Calculations on Cs2MgBr4 in I4/mmm with r²SCAN+D3(BJ)-ATM yield an energy of formation of -2.1 eV per atom.
In experiments on Fe3Ga (Pm-3m), the volume is 12.45 Å³/atom (diffraction). With LDA, we obtain for L12 Fe3Ga a volume of 11 Å³ per atom.
With TASK, we obtain for RbInO2 in R-3m (on the lattice of KInO2) a calculated band gap of 4.1 eV.
With r²SCAN+D3(BJ), we obtain for Mg2Cd3ZnO6 in C2 a mean electron mass of 0.31 electron masses.
Calculations on Ni3Au3Ag2 in Fmm2 with MACE-MPA-0 (machine-learned potential) yield an energy of formation of 0.2 eV per atom.
With PBEsol, we obtain for YNiSi in P4/nmm a volume of 17 Å³ per atom.
Calculations on Cs2AuBr in R3m with HSE06 yield an energy of formation of -1.1 eV per atom.
With PBEsol, we obtain for Hf2CuAl in Amm2 a bulk modulus of 126 GPa.
Calculations on TiLiB in Cmcm with BEEF-vdW (remark: doubtful: it relaxed to a cell whose proportions differ from the given one's by over 8%) yield an energy of formation of -0.4 eV per atom.
Measurements on unstrained Zn2GeO4 (R-3) find a band gap of 4.68 eV. With HLE17, we obtain for Zn2GeO4 in I-42m (on the lattice of Zn2SiO4) a calculated band gap of 3.6 eV.
Calculations on LaPt4Zn in P-6m2 with r2SCAN yield a density of states within about 0.2 eV of the Fermi level of 0.608 states/eV per atom, a Drude plasma energy (mean over directions) of 3.880 eV, a Drude plasma energy (in the basal plane) of 3.498 eV, a Drude plasma energy (along c) of 4.550 eV, a resistivity times mean free path, ρλ (mean over directions) of 14.79 10⁻¹⁶ Ω m² and a resistivity times mean free path, ρλ (in the basal plane) of 17.88 10⁻¹⁶ Ω m².
With PBEsol, we obtain for Rb2AuBr in R-3m a volume of 40 Å³ per atom.